DFT results

When Cd on the Au site (CdAu) (next to 3 Au) in orthorhombic La2Au3Cu [#25] (1 in 12) is calculated with r2SCAN meta-GGA, the unit-cell parameter a is 3.808 Å, the b is 4.582 Å, the c lattice constant is 8.129 Å, the average distance from the dopant site to its 3 nearest neighbors is 2.746 Å and the per-atom volume change ΔV/V0 is 0.495 %. When the (0001) face of rhombohedral FeCu2Al4 [#166] (13.2 Å film) is calculated with MS-B86bl, the DOS near EF (about ±0.2 eV) is 0.328 states/eV per atom, the spin polarisation near the Fermi level is 43.88 % and the largest single-site spin moment (m_max) is 1.041 μB. We ran mBEEF on Ga on the Mg site (GaMg) in orthorhombic KMgTlSiTe4 [#23] (1 in 4) (remark: doubtful: it includes the strain energy of another functional's geometry) and found that its substitution energy is 2.03 eV. We ran HISS on O on the N site (ON) in rhombohedral Ga3AlN3P [#160] (1 in 12) (remark: doubtful) and found that its calculated largest energy gap near the Fermi level is 0.612 eV and its cell spin magnetic moment is 1 μB. We ran HSE06 hybrid DFT on rhombohedral Na5HCl4 [#166] and found that its formation enthalpy is -1.56 eV atom⁻¹. We ran r2SCAN meta-GGA on the (010) face of orthorhombic VNiGe [#62] (3.6 Å film) and found that its calculated electronic band gap is 0.00 eV. We ran MACE-MPA-0 (machine-learned potential) on monoclinic CoCu3 [#12] and found that its arithmetic mean of the Voigt and Reuss shear moduli is 59.24 GPa, its polycrystalline Young's modulus (Hill) is 156.4 GPa, its VRH Poisson's ratio is 0.321, its vL (polycrystal) is 5.034 km s⁻¹, its polycrystalline transverse sound velocity is 2.587 km s⁻¹ and its Debye temperature (elastic) is 379.9 K. When a neutral Au antisite on the Tm site (AuTm) in cubic TmNi4Au [#216] (24-atom cell) is calculated with HSE06 hybrid DFT, the DOS near EF (about ±0.4 eV) is 0.376 states/eV per atom, the spin polarisation near the Fermi level is -31.96 % and the largest single-site spin moment (m_max) is 1.889 μB. We ran GGA-PBEsol on a neutral Pd-on-Ti antisite in Ti2MoPd [Fm-3m] (32-atom cell) and found that its DOS near EF (about ±0.4 eV) is 0.693 states/eV per atom. We ran PET-MAD-S 1.6 (machine-learned potential) on rhombohedral Cs4Na4Tl4BiSb3 [#160] and found that its stiffness matrix element C44 is 8.29 GPa, its max. Γ phonon freq. (computed cell) is 198.1 cm^-1, its ΔE_mix vs. R3m CsNaTlBi and R3m CsNaTlSb is 0.021 meV atom⁻¹, its VRH Poisson's ratio is 0.283, its vL (polycrystal) is 2.119 km s⁻¹ and its polycrystalline transverse sound velocity is 1.165 km s⁻¹. When the (11-20) face of hexagonal TaFeGe [#186] (8.1 Å film) is calculated with r2SCAN meta-GGA, the mean nearest-neighbour (NN) spacing is 2.479 Å, the slab thickness d between the centres of the outermost atoms is 6.586 Å and the minimum interatomic distance is 2.374 Å. We ran SevenNet-l3i5 (machine-learned potential) on As substituting for S (site 5 of 5) in MgZn7S5Se3 [P3m1] (1 in 15) and found that its substitution energy is 1.91 eV. When the (100) face of orthorhombic CaCu2GaGe [#44] (12.0 Å film) is calculated with optB88-vdW, the workfunction is 3.73 eV. We ran r2SCAN meta-GGA on Co on the Rh site (Co(Rh)) in tetragonal V2WRh [#123] (1 in 8) and found that its unit-cell parameter a is 3.040 Å, its c lattice constant is 6.043 Å, its average distance from the dopant site to its 8 nearest neighbors is 2.616 Å and its per-atom volume change ΔV/V0 is -0.357 %. We ran GGA-PBEsol on the (11-20) surface of RaO [P63/mmc] (3.9 Å film) and found that its valence band maximum below the vacuum level is 2.26 eV. We ran HSE06 hybrid DFT on Cu2HgI4 [P-42m] (remark: doubtful) and found that its calculated largest energy gap near the Fermi level is 1.414 eV. In the lab, Cu2HgI4 (I-42m) shows a band gap of 1.96 eV (film, optical measurement). We ran r2SCAN meta-GGA on a neutral Ru-on-V antisite (next to 2 Ru and 6 V) in V7Ru [Im-3m] (32-atom cell, Ru-rich) and found that its E_f is -1.07 eV. When a neutral Pt interstitial in Pt5GaP [P4/mmm] (28-atom cell, from the pure elements) is calculated with HSE06 hybrid DFT (remark: doubtful: it includes the strain energy of another functional's geometry), the E_f is 3.28 eV. When the (10-10) face of trigonal Ru2Ir [#164] (9.4 Å film) is calculated with GGA-PBEsol, the workfunction is 5.13 eV. We ran HSE06 hybrid DFT on the (11-20) face of rhombohedral BaPdAg2 [#166] (9.3 Å film) (remark: doubtful: it includes the strain energy of another functional's geometry) and found that its surface formation energy is 0.67 J/m². We ran r2SCAN meta-GGA on the (110) face of monoclinic Ti3Al7 [#12] (3.7 Å film) and found that its calculated electronic band gap is 0.00 eV. We ran GGA-PBEsol on a (101) film of V8Sn (about 12 Å thick ({310} on the underlying cubic axes), with Si for the outermost Sn) and found that its workfunction is 3.69 eV. We ran r2SCAN+SOC on the (100) surface of Ta2Nb [I4/mmm] (11.5 Å film) and found that its workfunction is 3.67 eV. When Mg substituting for Ru in SrRu2O6 [P-31m] (16.7% Mg) is calculated with HSE06 hybrid DFT, the calculated HOMO-LUMO energy gap ΔEHL is 0.000 eV.